Calculated properties

crystal & symmetry & case & method & remark & result & expt. \\
\hline
LaNiCuSi & No. 186 & - & r2SCAN & - & ρ_ph(300 K) in the ab plane 30.90 μΩ-cm; ρ_ph(300 K) along c 72.36 μΩ-cm; electron-phonon interaction constant lambda 0.679; electron mean free path λ (300 K) 4.054 nm & - \\
Hf2TaV3N6 & No. 155 & fixed Hf2TaNb3N6 cell & PBEsol & - & ρ_ph(300 K) in the ab plane 121.6 μΩ-cm; ρ_ph(300 K) along c 72.28 μΩ-cm; electron-phonon interaction constant lambda 0.595; electron mean free path λ (300 K) 2.205 nm & - \\
NbCu2Al & No. 99 & - & r2SCAN & - & ρ_ph(300 K) in the ab plane 10.35 μΩ-cm; ρ_ph(300 K) along c 12.54 μΩ-cm; electron-phonon interaction constant lambda 0.236; electron mean free path λ (300 K) 11.95 nm & - \\
LuScAsTe & No. 160 & - & r2SCAN & - & ρ_ph(300 K) in the ab plane 32.92 μΩ-cm; ρ_ph(300 K) along c 167.0 μΩ-cm; electron-phonon interaction constant lambda 0.337; electron mean free path λ (300 K) 5.053 nm & - \\
CuAl2-type AgIn2 & - & - & r2SCAN & - & ρ_ph(300 K) in the ab plane 13.07 μΩ-cm; ρ_ph(300 K) along c 15.48 μΩ-cm; electron-phonon interaction constant lambda 0.823; electron mean free path λ (300 K) 7.625 nm & - \\
Mg2B & No. 166 & - & r2SCAN & - & ρ_ph(300 K) in the ab plane 5.647 μΩ-cm; ρ_ph(300 K) along c 9.638 μΩ-cm; electron-phonon interaction constant lambda 0.268; electron mean free path λ (300 K) 21.88 nm & - \\
YCo2Ge2 & I4/mmm & - & r2SCAN & - & ρ_ph(300 K) in the ab plane 22.53 μΩ-cm; ρ_ph(300 K) along c 9.237 μΩ-cm; electron-phonon interaction constant lambda 0.183; electron mean free path λ (300 K) 10.75 nm & - \\
Zr6C2B & P-31m & on the lattice of Zr6C2N & r2SCAN & - & ρ_ph(300 K) in the ab plane 32.20 μΩ-cm; ρ_ph(300 K) along c 47.88 μΩ-cm; electron-phonon interaction constant lambda 0.316; electron mean free path λ (300 K) 4.999 nm & - \\
Sr2PtCuAs2 & No. 187 & - & PBEsol & doubtful & ρ_ph(300 K) in the ab plane 28.87 μΩ-cm; electron mean free path λ (300 K) 6.801 nm & - \\
Ti4IrRh & P4/mmm & - & r2SCAN & - & ρ_ph(300 K) in the ab plane 8.739 μΩ-cm; ρ_ph(300 K) along c 17.65 μΩ-cm; electron-phonon interaction constant lambda 0.152; electron mean free path λ (300 K) 15.90 nm & - \\
SrAgZnGa & No. 160 & - & r2SCAN & - & ρ_ph(300 K) in the ab plane 22.20 μΩ-cm; ρ_ph(300 K) along c 97.14 μΩ-cm; electron-phonon interaction constant lambda 0.627; electron mean free path λ (300 K) 5.491 nm & - \\
Hf2ZrNi & No. 123 & - & r2SCAN & - & ρ_ph(300 K) in the ab plane 47.25 μΩ-cm; ρ_ph(300 K) along c 51.70 μΩ-cm; electron mean free path λ (300 K) 2.806 nm & - \\
MgScAuPt & No. 99 & - & r2SCAN & - & ρ_ph(300 K) in the ab plane 15.24 μΩ-cm; ρ_ph(300 K) along c 16.07 μΩ-cm; electron-phonon interaction constant lambda 0.540; electron mean free path λ (300 K) 6.930 nm & - \\
RuCo2Al3 & No. 123 & - & PBEsol & - & ρ_ph(300 K) in the ab plane 6.999 μΩ-cm; ρ_ph(300 K) along c 6.731 μΩ-cm; electron-phonon interaction constant lambda 0.147; electron mean free path λ (300 K) 30.51 nm & - \\
BaAuGe3 & No. 107 & fixed BaIrGe3 cell & r2SCAN & - & ρ_ph(300 K) in the ab plane 11.27 μΩ-cm; ρ_ph(300 K) along c 62.25 μΩ-cm; electron-phonon interaction constant lambda 0.337; electron mean free path λ (300 K) 12.97 nm & - \\
MoIrPt & No. 107 & - & r2SCAN & doubtful & ρ_ph(300 K) in the ab plane 9.881 μΩ-cm; ρ_ph(300 K) along c 41.01 μΩ-cm; electron-phonon interaction constant lambda 0.507; electron mean free path λ (300 K) 6.720 nm & - \\
TaGe2 & No. 180 & - & r2SCAN & - & ρ_ph(300 K) in the ab plane 47.60 μΩ-cm; ρ_ph(300 K) along c 42.24 μΩ-cm; electron-phonon interaction constant lambda 0.622; electron mean free path λ (300 K) 4.949 nm & resistivity 70.5 μΩ cm (298 K), resistivity 35 μΩ cm (CrSi2 type, 298 K) \\
ZrIr2Zn & No. 123 & - & r2SCAN & - & ρ_ph(300 K) in the ab plane 11.54 μΩ-cm; ρ_ph(300 K) along c 7.397 μΩ-cm; electron-phonon interaction constant lambda 0.139; electron mean free path λ (300 K) 24.35 nm & - \\
PdAu & P-3m1 & - & r2SCAN & doubtful & ρ_ph(300 K) in the ab plane 9.043 μΩ-cm & PdAu (alloy, Fm-3m): resistivity 23.53 μΩ cm (293 K, recommended value from a critical evaluation of measurements) \\
Y3RhAl3Sn2 & No. 189 & - & r2SCAN & - & ρ_ph(300 K) in the ab plane 36.17 μΩ-cm; ρ_ph(300 K) along c 32.99 μΩ-cm; electron-phonon interaction constant lambda 0.257; electron mean free path λ (300 K) 9.456 nm & - \\
V2CuGa & No. 123 & - & r2SCAN & - & ρ_ph(300 K) in the ab plane 13.79 μΩ-cm; ρ_ph(300 K) along c 29.51 μΩ-cm; electron-phonon interaction constant lambda 0.385; electron mean free path λ (300 K) 5.543 nm & - \\
BaSc3Al8 & No. 156 & - & r2SCAN & - & ρ_ph(300 K) in the ab plane 49.15 μΩ-cm; ρ_ph(300 K) along c 39.34 μΩ-cm; electron-phonon interaction constant lambda 0.511; electron mean free path λ (300 K) 4.482 nm & - \\
Pd5InSb & No. 123 & - & r2SCAN & - & ρ_ph(300 K) in the ab plane 16.03 μΩ-cm; ρ_ph(300 K) along c 11.40 μΩ-cm; electron-phonon interaction constant lambda 0.136; electron mean free path λ (300 K) 24.90 nm & - \\
Mg3ZrIr4 & P4/mmm & on the lattice of Mg3TaIr4 & r2SCAN & - & ρ_ph(300 K) in the ab plane 4.396 μΩ-cm; ρ_ph(300 K) along c 3.700 μΩ-cm; electron-phonon interaction constant lambda 0.146; electron mean free path λ (300 K) 28.19 nm & - \\
Ir2NiSi6 & No. 164 & - & r2SCAN & - & ρ_ph(300 K) in the ab plane 15.80 μΩ-cm; ρ_ph(300 K) along c 24.75 μΩ-cm; electron-phonon interaction constant lambda 0.456; electron mean free path λ (300 K) 8.827 nm & - \\
V2W2CN & I-4m2 & on the lattice of Ti2W2CN & PBEsol & - & ρ_ph(300 K) in the ab plane 64.62 μΩ-cm; ρ_ph(300 K) along c 77.35 μΩ-cm; electron-phonon interaction constant lambda 0.867; electron mean free path λ (300 K) 1.794 nm & - \\
LaIrIn5 & P4/mmm & - & PBEsol & - & ρ_ph(300 K) in the ab plane 12.62 μΩ-cm; ρ_ph(300 K) along c 18.75 μΩ-cm; electron-phonon interaction constant lambda 0.268; electron mean free path λ (300 K) 12.79 nm & - \\
La2CuSi3 & P-6m2 & on the lattice of La2AgSi3 & PBEsol & - & ρ_ph(300 K) in the ab plane 32.91 μΩ-cm; ρ_ph(300 K) along c 246.3 μΩ-cm; electron mean free path λ (300 K) 4.397 nm & - \\
HfRh4Zn2Si & No. 123 & - & r2SCAN & - & ρ_ph(300 K) in the ab plane 15.34 μΩ-cm; ρ_ph(300 K) along c 15.08 μΩ-cm; electron-phonon interaction constant lambda 0.204; electron mean free path λ (300 K) 22.00 nm & - \\
Zr2InAl & I-4m2 & - & r2SCAN & - & ρ_ph(300 K) in the ab plane 48.06 μΩ-cm; ρ_ph(300 K) along c 29.51 μΩ-cm; electron-phonon interaction constant lambda 0.248; electron mean free path λ (300 K) 7.897 nm & - \\
Hf2PdSb3 & No. 115 & - & r2SCAN & - & ρ_ph(300 K) in the ab plane 30.07 μΩ-cm; ρ_ph(300 K) along c 243.8 μΩ-cm; electron-phonon interaction constant lambda 0.626; electron mean free path λ (300 K) 5.185 nm & - \\
ZrHfGe2Sb2 & P4mm & on the lattice of ZrNbGe2Sb2 & PBEsol & - & ρ_ph(300 K) in the ab plane 12.47 μΩ-cm; ρ_ph(300 K) along c 50.48 μΩ-cm; electron-phonon interaction constant lambda 0.282; electron mean free path λ (300 K) 11.63 nm & - \\